Simulation summary

WC run on InSn3 (P63/mmc, no. 194) finished: volume per atom = 26.9 Å3/atom
PBEsol run on Ba4HfSn3O12 (R-3m, no. 166) finished: volume per atom = 15.0 Å3/atom
PBEsol run on CaBSi (P-6m2, no. 187) finished: volume per atom = 15.5 Å3/atom
MACE-MPA-0 (machine-learned potential) run on SmCuPb (Cmc21) finished: volume per atom = 23.8 Å3/atom
PET-MAD-S 1.6 (machine-learned potential) run on Rb2AuCl (R-3m, no. 166) finished: volume per atom = 38.6 Å3/atom
PBEsol run on MnIr5 (P2/m, no. 10) finished: volume per atom = 13.6 Å3/atom
PBEsol run on ordered Ba0.5Sr0.5Cl2 (R-3m, no. 166) finished: volume per atom = 29.5 Å3/atom
rev-vdW-DF2 run on ZrSiTe (P4/nmm, no. 129) finished: volume per atom = 21.8 Å3/atom; vs experimental value: volume 21.66 Å³/atom (295 K, diffraction)